Na3BiO(OH)4·2H2O (P-1): calculated and measured properties

### Volume
| source | value | notes |
|---|---|---|
| r²SCAN+rVV10 | 9.49 Å³/atom | calculated |
| measured | 10.13 Å³/atom | diffraction |